Task: estimate the DFT-r2SCAN result for orthorhombic Ru₂Sn₃ (remark: without scattering by electrons).
Answer: lattice thermal conductivity along the a axis at 300 K from the Boltzmann transport equation with r2SCAN 1.70 W/mK, b-axis κ_l at T = 300 K obtained by solving the BTE with the r²SCAN functional 1.37 W/mK, c-axis lattice thermal conductivity at 300 K from the Boltzmann transport equation with r2SCAN 2.13 W/mK, κ_L (avg., isotopically pure, 300 K, r2SCAN-BTE) 1.76 W/mK and largest principal value of the r2SCAN BTE lattice thermal conductivity tensor at 300 K 2.13 W/mK

Task: estimate the DFT-r2SCAN result for Y₂O₂Se (P3̄m1, #164).
Answer: lattice thermal conductivity along the a axis at 300 K from the Boltzmann transport equation with r2SCAN 15.76 W/mK, b-axis κ_l at T = 300 K obtained by solving the BTE with the r²SCAN functional 15.76 W/mK, c-axis lattice thermal conductivity at 300 K from the Boltzmann transport equation with r2SCAN 13.60 W/mK, mean free path above which phonons carry half of the heat at 300 K (Boltzmann transport, r²SCAN) 39.1 nm, κ_L (avg., isotopically pure, 300 K, r2SCAN-BTE) 15.68 W/mK and relative weight of four-phonon processes in the scattering of heat-conducting phonons at 300 K (r2SCAN Boltzmann transport) 4.8 %

Task: estimate the r2SCAN+rVV10 result for MgIn₂GeN₄ (I4̄2m, #121).
Answer: lattice thermal conductivity along the a axis at 300 K from the Boltzmann transport equation with r2SCAN 65.85 W/mK, b-axis κ_l at T = 300 K obtained by solving the BTE with the r²SCAN functional 65.85 W/mK, c-axis lattice thermal conductivity at 300 K from the Boltzmann transport equation with r2SCAN 60.10 W/mK, mean free path above which phonons carry half of the heat at 300 K (Boltzmann transport, r²SCAN) 277.3 nm, κ_L (avg., isotopically pure, 300 K, r2SCAN-BTE) 66.55 W/mK and relative weight of four-phonon processes in the scattering of heat-conducting phonons at 300 K (r2SCAN Boltzmann transport) 4.1 %

Task: estimate the r2SCAN+rVV10 result for MgSn₂O₃ (Cmcm, #63).
Answer: lattice thermal conductivity along the a axis at 300 K from the Boltzmann transport equation with r2SCAN 2.27 W/mK, b-axis κ_l at T = 300 K obtained by solving the BTE with the r²SCAN functional 6.37 W/mK, c-axis lattice thermal conductivity at 300 K from the Boltzmann transport equation with r2SCAN 11.77 W/mK, mean free path above which phonons carry half of the heat at 300 K (Boltzmann transport, r²SCAN) 33.1 nm, κ_L (avg., isotopically pure, 300 K, r2SCAN-BTE) 6.92 W/mK and relative weight of four-phonon processes in the scattering of heat-conducting phonons at 300 K (r2SCAN Boltzmann transport) 7.3 %

Q: What does DFT-r2SCAN give for Mg2CdTe3 (Cc)?
A: The lattice thermal conductivity along the a axis at 300 K from the Boltzmann transport equation with r2SCAN is 5.20 W/mK, the b-axis κ_l at T = 300 K obtained by solving the BTE with the r²SCAN functional is 4.75 W/mK, the c-axis lattice thermal conductivity at 300 K from the Boltzmann transport equation with r2SCAN is 5.38 W/mK, the mean free path above which phonons carry half of the heat at 300 K (Boltzmann transport, r²SCAN) is 177.8 nm, the κ_L (avg., isotopically pure, 300 K, r2SCAN-BTE) is 5.12 W/mK and the relative weight of four-phonon processes in the scattering of heat-conducting phonons at 300 K (r2SCAN Boltzmann transport) is 16.5 %.

Q: What does DFT-r2SCAN give for Ca2UO5 (C2/c)?
A: The lattice thermal conductivity along the a axis at 300 K from the Boltzmann transport equation with r2SCAN is 4.68 W/mK, the b-axis κ_l at T = 300 K obtained by solving the BTE with the r²SCAN functional is 3.87 W/mK, the c-axis lattice thermal conductivity at 300 K from the Boltzmann transport equation with r2SCAN is 5.23 W/mK, the mean free path above which phonons carry half of the heat at 300 K (Boltzmann transport, r²SCAN) is 31.5 nm, the κ_L (avg., isotopically pure, 300 K, r2SCAN-BTE) is 4.49 W/mK and the relative weight of four-phonon processes in the scattering of heat-conducting phonons at 300 K (r2SCAN Boltzmann transport) is 5.5 %.

Task: estimate the r2SCAN+rVV10 result for Rb₄P₂Se₉ (C2/c, #15).
Answer: lattice thermal conductivity along the a axis at 300 K from the Boltzmann transport equation with r2SCAN 0.37 W/mK, b-axis κ_l at T = 300 K obtained by solving the BTE with the r²SCAN functional 0.29 W/mK, c-axis lattice thermal conductivity at 300 K from the Boltzmann transport equation with r2SCAN 0.32 W/mK, mean free path above which phonons carry half of the heat at 300 K (Boltzmann transport, r²SCAN) 4.8 nm, κ_L (avg., isotopically pure, 300 K, r2SCAN-BTE) 0.33 W/mK and relative weight of four-phonon processes in the scattering of heat-conducting phonons at 300 K (r2SCAN Boltzmann transport) 21.2 %

Q: What does DFT-r2SCAN give for HT-clinoenstatite MgSiO₃?
A: The lattice thermal conductivity along the a axis at 300 K from the Boltzmann transport equation with r2SCAN is 6.98 W/mK, the b-axis κ_l at T = 300 K obtained by solving the BTE with the r²SCAN functional is 6.26 W/mK, the c-axis lattice thermal conductivity at 300 K from the Boltzmann transport equation with r2SCAN is 11.72 W/mK, the mean free path above which phonons carry half of the heat at 300 K (Boltzmann transport, r²SCAN) is 37.4 nm, the κ_L (avg., isotopically pure, 300 K, r2SCAN-BTE) is 8.49 W/mK and the relative weight of four-phonon processes in the scattering of heat-conducting phonons at 300 K (r2SCAN Boltzmann transport) is 6.4 %.
As measured, MgSiO3 (enstatite, Pbca) has a thermal conductivity of 4.34 W/(m K) (293 K) and a thermal conductivity of 4.5 W/(m K) (298 K, average of literature measurements, mostly 20-35 C).

Task: estimate the DFT-r2SCAN result for zinc-blende BP.
Answer: lattice thermal conductivity along the a axis at 300 K from the Boltzmann transport equation with r2SCAN 469.91 W/mK, b-axis κ_l at T = 300 K obtained by solving the BTE with the r²SCAN functional 469.91 W/mK, c-axis lattice thermal conductivity at 300 K from the Boltzmann transport equation with r2SCAN 469.91 W/mK, mean free path above which phonons carry half of the heat at 300 K (Boltzmann transport, r²SCAN) 632.1 nm, κ_L (avg., isotopically pure, 300 K, r2SCAN-BTE) 523.36 W/mK and relative weight of four-phonon processes in the scattering of heat-conducting phonons at 300 K (r2SCAN Boltzmann transport) 2.0 %
In the lab, it shows a thermal conductivity of 4.6 W/(cm K) (zincblende).

Q: What does DFT-r2SCAN give for AgCuZnSiTe₄ (I4̄, #82)?
A: The lattice thermal conductivity along the a axis at 300 K from the Boltzmann transport equation with r2SCAN is 3.01 W/mK, the b-axis κ_l at T = 300 K obtained by solving the BTE with the r²SCAN functional is 3.01 W/mK, the c-axis lattice thermal conductivity at 300 K from the Boltzmann transport equation with r2SCAN is 2.46 W/mK, the mean free path above which phonons carry half of the heat at 300 K (Boltzmann transport, r²SCAN) is 79.9 nm, the κ_L (avg., isotopically pure, 300 K, r2SCAN-BTE) is 2.87 W/mK and the relative weight of four-phonon processes in the scattering of heat-conducting phonons at 300 K (r2SCAN Boltzmann transport) is 16.0 %.

Q: What does DFT-r2SCAN give for LaPO4 (P21/c)?
A: The lattice thermal conductivity along the a axis at 300 K from the Boltzmann transport equation with r2SCAN is 4.27 W/mK, the b-axis κ_l at T = 300 K obtained by solving the BTE with the r²SCAN functional is 3.15 W/mK, the c-axis lattice thermal conductivity at 300 K from the Boltzmann transport equation with r2SCAN is 3.73 W/mK, the mean free path above which phonons carry half of the heat at 300 K (Boltzmann transport, r²SCAN) is 20.6 nm, the κ_L (avg., isotopically pure, 300 K, r2SCAN-BTE) is 3.45 W/mK and the relative weight of four-phonon processes in the scattering of heat-conducting phonons at 300 K (r2SCAN Boltzmann transport) is 8.0 %.
When it is measured, the thermal conductivity is 3.61 W/(m K) (polycrystal, 298 K, from thermal diffusivity).

Task: estimate the DFT-r2SCAN result for CaB₂C₆ (Fmm2, #42).
Answer: lattice thermal conductivity along the a axis at 300 K from the Boltzmann transport equation with r2SCAN 83.69 W/mK, b-axis κ_l at T = 300 K obtained by solving the BTE with the r²SCAN functional 10.13 W/mK, c-axis lattice thermal conductivity at 300 K from the Boltzmann transport equation with r2SCAN 73.22 W/mK, mean free path above which phonons carry half of the heat at 300 K (Boltzmann transport, r²SCAN) 34.8 nm, κ_L (avg., isotopically pure, 300 K, r2SCAN-BTE) 62.89 W/mK and relative weight of four-phonon processes in the scattering of heat-conducting phonons at 300 K (r2SCAN Boltzmann transport) 4.7 %

Q: What does r2SCAN+D4 give for HfS3 (P21/m)?
A: The lattice thermal conductivity along the a axis at 300 K from the Boltzmann transport equation with r2SCAN is 11.09 W/mK, the b-axis κ_l at T = 300 K obtained by solving the BTE with the r²SCAN functional is 25.14 W/mK, the c-axis lattice thermal conductivity at 300 K from the Boltzmann transport equation with r2SCAN is 1.46 W/mK, the relative weight of four-phonon processes in the scattering of heat-conducting phonons at 300 K (r2SCAN Boltzmann transport) is 8.4 %, the mean free path above which phonons carry half of the heat at 300 K (Boltzmann transport, r²SCAN) is 107.4 nm and the κ_L (avg., isotopically pure, 300 K, r2SCAN-BTE) is 12.62 W/mK.

Q: What does DFT-r2SCAN give for BaSrCoN₂ (C2/m, #12) (remark: without scattering by spins)?
A: The lattice thermal conductivity along the a axis at 300 K from the Boltzmann transport equation with r2SCAN is 2.19 W/mK, the b-axis κ_l at T = 300 K obtained by solving the BTE with the r²SCAN functional is 2.23 W/mK, the c-axis lattice thermal conductivity at 300 K from the Boltzmann transport equation with r2SCAN is 1.97 W/mK, the κ_L (avg., isotopically pure, 300 K, r2SCAN-BTE) is 2.28 W/mK and the largest principal value of the r2SCAN BTE lattice thermal conductivity tensor at 300 K is 2.70 W/mK.

Q: What does DFT-r2SCAN give for CaMg₂UN₄ (I4/mmm, #139)?
A: The lattice thermal conductivity along the a axis at 300 K from the Boltzmann transport equation with r2SCAN is 6.96 W/mK, the b-axis κ_l at T = 300 K obtained by solving the BTE with the r²SCAN functional is 6.96 W/mK, the c-axis lattice thermal conductivity at 300 K from the Boltzmann transport equation with r2SCAN is 8.48 W/mK, the mean free path above which phonons carry half of the heat at 300 K (Boltzmann transport, r²SCAN) is 58.6 nm, the κ_L (avg., isotopically pure, 300 K, r2SCAN-BTE) is 7.50 W/mK and the relative weight of four-phonon processes in the scattering of heat-conducting phonons at 300 K (r2SCAN Boltzmann transport) is 10.8 %.

Task: estimate the DFT-r2SCAN result for AgMgGaTe₃ (Cm, #8).
Answer: lattice thermal conductivity along the a axis at 300 K from the Boltzmann transport equation with r2SCAN 1.96 W/mK, b-axis κ_l at T = 300 K obtained by solving the BTE with the r²SCAN functional 2.74 W/mK, c-axis lattice thermal conductivity at 300 K from the Boltzmann transport equation with r2SCAN 1.97 W/mK, mean free path above which phonons carry half of the heat at 300 K (Boltzmann transport, r²SCAN) 87.4 nm, κ_L (avg., isotopically pure, 300 K, r2SCAN-BTE) 2.24 W/mK and relative weight of four-phonon processes in the scattering of heat-conducting phonons at 300 K (r2SCAN Boltzmann transport) 24.0 %

Q: What does r2SCAN+rVV10 give for Ba₄SbAsO (I4mm, #107)?
A: The lattice thermal conductivity along the a axis at 300 K from the Boltzmann transport equation with r2SCAN is 0.92 W/mK, the b-axis κ_l at T = 300 K obtained by solving the BTE with the r²SCAN functional is 0.92 W/mK, the c-axis lattice thermal conductivity at 300 K from the Boltzmann transport equation with r2SCAN is 0.63 W/mK, the mean free path above which phonons carry half of the heat at 300 K (Boltzmann transport, r²SCAN) is 10.8 nm, the κ_L (avg., isotopically pure, 300 K, r2SCAN-BTE) is 0.83 W/mK and the relative weight of four-phonon processes in the scattering of heat-conducting phonons at 300 K (r2SCAN Boltzmann transport) is 17.8 %.

Task: estimate the DFT-r2SCAN result for SrAs2O6 (P63/mcm).
Answer: lattice thermal conductivity along the a axis at 300 K from the Boltzmann transport equation with r2SCAN 18.81 W/mK, b-axis κ_l at T = 300 K obtained by solving the BTE with the r²SCAN functional 18.81 W/mK, c-axis lattice thermal conductivity at 300 K from the Boltzmann transport equation with r2SCAN 8.10 W/mK, mean free path above which phonons carry half of the heat at 300 K (Boltzmann transport, r²SCAN) 40.8 nm, κ_L (avg., isotopically pure, 300 K, r2SCAN-BTE) 15.29 W/mK and relative weight of four-phonon processes in the scattering of heat-conducting phonons at 300 K (r2SCAN Boltzmann transport) 2.9 %

Task: estimate the DFT-r2SCAN result for FeRh₂Se₄ (C2/m, #12) (remark: without scattering by spins).
Answer: lattice thermal conductivity along the a axis at 300 K from the Boltzmann transport equation with r2SCAN 1.74 W/mK, b-axis κ_l at T = 300 K obtained by solving the BTE with the r²SCAN functional 4.04 W/mK, c-axis lattice thermal conductivity at 300 K from the Boltzmann transport equation with r2SCAN 3.41 W/mK, κ_L (avg., isotopically pure, 300 K, r2SCAN-BTE) 2.98 W/mK and largest principal value of the r2SCAN BTE lattice thermal conductivity tensor at 300 K 4.04 W/mK

Task: estimate the DFT-r2SCAN result for ordered Mg₀.₂₅Zn₀.₇₅O (Cm, #8).
Answer: lattice thermal conductivity along the a axis at 300 K from the Boltzmann transport equation with r2SCAN 26.64 W/mK, b-axis κ_l at T = 300 K obtained by solving the BTE with the r²SCAN functional 31.94 W/mK, c-axis lattice thermal conductivity at 300 K from the Boltzmann transport equation with r2SCAN 26.33 W/mK, mean free path above which phonons carry half of the heat at 300 K (Boltzmann transport, r²SCAN) 117.6 nm, κ_L (avg., isotopically pure, 300 K, r2SCAN-BTE) 30.52 W/mK and relative weight of four-phonon processes in the scattering of heat-conducting phonons at 300 K (r2SCAN Boltzmann transport) 8.2 %

Task: estimate the DFT-r2SCAN result for Li2CeN2 (P-3m1).
Answer: lattice thermal conductivity along the a axis at 300 K from the Boltzmann transport equation with r2SCAN 8.52 W/mK, b-axis κ_l at T = 300 K obtained by solving the BTE with the r²SCAN functional 8.52 W/mK, c-axis lattice thermal conductivity at 300 K from the Boltzmann transport equation with r2SCAN 5.74 W/mK, mean free path above which phonons carry half of the heat at 300 K (Boltzmann transport, r²SCAN) 31.6 nm, κ_L (avg., isotopically pure, 300 K, r2SCAN-BTE) 7.62 W/mK and relative weight of four-phonon processes in the scattering of heat-conducting phonons at 300 K (r2SCAN Boltzmann transport) 8.0 %

Task: estimate the r2SCAN+rVV10 result for ordered MgGeAs₀.₅P₁.₅ (C2, #5).
Answer: lattice thermal conductivity along the a axis at 300 K from the Boltzmann transport equation with r2SCAN 17.62 W/mK, b-axis κ_l at T = 300 K obtained by solving the BTE with the r²SCAN functional 15.33 W/mK, c-axis lattice thermal conductivity at 300 K from the Boltzmann transport equation with r2SCAN 16.88 W/mK, mean free path above which phonons carry half of the heat at 300 K (Boltzmann transport, r²SCAN) 167.9 nm, κ_L (avg., isotopically pure, 300 K, r2SCAN-BTE) 17.25 W/mK and relative weight of four-phonon processes in the scattering of heat-conducting phonons at 300 K (r2SCAN Boltzmann transport) 6.8 %

Q: What does DFT-r2SCAN give for Al₆MoO₁₂ (R3̄, #148)?
A: The lattice thermal conductivity along the a axis at 300 K from the Boltzmann transport equation with r2SCAN is 6.14 W/mK, the b-axis κ_l at T = 300 K obtained by solving the BTE with the r²SCAN functional is 6.14 W/mK, the c-axis lattice thermal conductivity at 300 K from the Boltzmann transport equation with r2SCAN is 6.84 W/mK, the mean free path above which phonons carry half of the heat at 300 K (Boltzmann transport, r²SCAN) is 22.0 nm, the κ_L (avg., isotopically pure, 300 K, r2SCAN-BTE) is 6.40 W/mK and the relative weight of four-phonon processes in the scattering of heat-conducting phonons at 300 K (r2SCAN Boltzmann transport) is 3.8 %.

Q: What does DFT-r2SCAN give for ZrSi2O6 (C2/c)?
A: The lattice thermal conductivity along the a axis at 300 K from the Boltzmann transport equation with r2SCAN is 8.19 W/mK, the b-axis κ_l at T = 300 K obtained by solving the BTE with the r²SCAN functional is 8.11 W/mK, the c-axis lattice thermal conductivity at 300 K from the Boltzmann transport equation with r2SCAN is 12.09 W/mK, the mean free path above which phonons carry half of the heat at 300 K (Boltzmann transport, r²SCAN) is 39.7 nm, the κ_L (avg., isotopically pure, 300 K, r2SCAN-BTE) is 9.31 W/mK and the relative weight of four-phonon processes in the scattering of heat-conducting phonons at 300 K (r2SCAN Boltzmann transport) is 13.8 %.

Task: estimate the DFT-r2SCAN result for Cu3TaTe2Se2 (Cmm2).
Answer: lattice thermal conductivity along the a axis at 300 K from the Boltzmann transport equation with r2SCAN 4.35 W/mK, b-axis κ_l at T = 300 K obtained by solving the BTE with the r²SCAN functional 4.20 W/mK, c-axis lattice thermal conductivity at 300 K from the Boltzmann transport equation with r2SCAN 3.97 W/mK, mean free path above which phonons carry half of the heat at 300 K (Boltzmann transport, r²SCAN) 85.7 nm, κ_L (avg., isotopically pure, 300 K, r2SCAN-BTE) 4.22 W/mK and 4ph share of heat-carrying phonon scattering at T = 300 K in r2SCAN 6.9 %

Task: estimate the DFT-r2SCAN result for Ti₃GeO₈ (C222, #21).
Answer: lattice thermal conductivity along the a axis at 300 K from the Boltzmann transport equation with r2SCAN 12.90 W/mK, b-axis κ_l at T = 300 K obtained by solving the BTE with the r²SCAN functional 8.84 W/mK, c-axis lattice thermal conductivity at 300 K from the Boltzmann transport equation with r2SCAN 12.79 W/mK, mean free path above which phonons carry half of the heat at 300 K (Boltzmann transport, r²SCAN) 41.1 nm, κ_L (avg., isotopically pure, 300 K, r2SCAN-BTE) 11.58 W/mK and relative weight of four-phonon processes in the scattering of heat-conducting phonons at 300 K (r2SCAN Boltzmann transport) 6.1 %

Q: What does DFT-r2SCAN give for Ag₂HgO₂ (P4₃2₁2, #96)?
A: The lattice thermal conductivity along the a axis at 300 K from the Boltzmann transport equation with r2SCAN is 1.23 W/mK, the b-axis κ_l at T = 300 K obtained by solving the BTE with the r²SCAN functional is 1.23 W/mK, the c-axis lattice thermal conductivity at 300 K from the Boltzmann transport equation with r2SCAN is 2.44 W/mK, the mean free path above which phonons carry half of the heat at 300 K (Boltzmann transport, r²SCAN) is 9.6 nm, the κ_L (avg., isotopically pure, 300 K, r2SCAN-BTE) is 1.64 W/mK and the relative weight of four-phonon processes in the scattering of heat-conducting phonons at 300 K (r2SCAN Boltzmann transport) is 13.8 %.

Task: estimate the DFT-r2SCAN result for Pr2MgGeO6 (R-3).
Answer: lattice thermal conductivity along the a axis at 300 K from the Boltzmann transport equation with r2SCAN 2.30 W/mK, b-axis κ_l at T = 300 K obtained by solving the BTE with the r²SCAN functional 2.30 W/mK, c-axis lattice thermal conductivity at 300 K from the Boltzmann transport equation with r2SCAN 3.27 W/mK, mean free path above which phonons carry half of the heat at 300 K (Boltzmann transport, r²SCAN) 5.6 nm, κ_L (avg., isotopically pure, 300 K, r2SCAN-BTE) 2.65 W/mK and relative weight of four-phonon processes in the scattering of heat-conducting phonons at 300 K (r2SCAN Boltzmann transport) 21.0 %

Q: What does r2SCAN+rVV10 give for BiSbTe₃ (P2/m, #10)?
A: The lattice thermal conductivity along the a axis at 300 K from the Boltzmann transport equation with r2SCAN is 1.87 W/mK, the b-axis κ_l at T = 300 K obtained by solving the BTE with the r²SCAN functional is 1.77 W/mK, the c-axis lattice thermal conductivity at 300 K from the Boltzmann transport equation with r2SCAN is 0.59 W/mK, the mean free path above which phonons carry half of the heat at 300 K (Boltzmann transport, r²SCAN) is 31.0 nm, the κ_L (avg., isotopically pure, 300 K, r2SCAN-BTE) is 1.39 W/mK and the relative weight of four-phonon processes in the scattering of heat-conducting phonons at 300 K (r2SCAN Boltzmann transport) is 7.0 %.
In the lab, BiSbTe3 (R-3m) shows a thermal conductivity of 0.6 W/(m K) (single crystal, in the basal plane, 298 K, lattice part, p-type) and a thermal conductivity of 1 W/(m K) (lattice part, p-type).

Task: estimate the r2SCAN+rVV10 result for ordered CuInTe₁.₅S₀.₅ (C2, #5).
Answer: lattice thermal conductivity along the a axis at 300 K from the Boltzmann transport equation with r2SCAN 5.81 W/mK, b-axis κ_l at T = 300 K obtained by solving the BTE with the r²SCAN functional 5.40 W/mK, c-axis lattice thermal conductivity at 300 K from the Boltzmann transport equation with r2SCAN 5.65 W/mK, mean free path above which phonons carry half of the heat at 300 K (Boltzmann transport, r²SCAN) 121.5 nm, κ_L (avg., isotopically pure, 300 K, r2SCAN-BTE) 5.67 W/mK and relative weight of four-phonon processes in the scattering of heat-conducting phonons at 300 K (r2SCAN Boltzmann transport) 15.5 %

Task: estimate the DFT-r2SCAN result for AuTa₃O₈ (Ibam, #72).
Answer: lattice thermal conductivity along the a axis at 300 K from the Boltzmann transport equation with r2SCAN 2.68 W/mK, b-axis κ_l at T = 300 K obtained by solving the BTE with the r²SCAN functional 1.83 W/mK, c-axis lattice thermal conductivity at 300 K from the Boltzmann transport equation with r2SCAN 2.22 W/mK, mean free path above which phonons carry half of the heat at 300 K (Boltzmann transport, r²SCAN) 1.4 nm, κ_L (avg., isotopically pure, 300 K, r2SCAN-BTE) 2.24 W/mK and relative weight of four-phonon processes in the scattering of heat-conducting phonons at 300 K (r2SCAN Boltzmann transport) 13.0 %

Task: estimate the r2SCAN+rVV10 result for ordered CdTe₀.₅Se₀.₅ (P4̄m2, #115).
Answer: lattice thermal conductivity along the a axis at 300 K from the Boltzmann transport equation with r2SCAN 3.57 W/mK, b-axis κ_l at T = 300 K obtained by solving the BTE with the r²SCAN functional 3.57 W/mK, c-axis lattice thermal conductivity at 300 K from the Boltzmann transport equation with r2SCAN 3.38 W/mK, mean free path above which phonons carry half of the heat at 300 K (Boltzmann transport, r²SCAN) 69.2 nm, κ_L (avg., isotopically pure, 300 K, r2SCAN-BTE) 3.54 W/mK and relative weight of four-phonon processes in the scattering of heat-conducting phonons at 300 K (r2SCAN Boltzmann transport) 30.9 %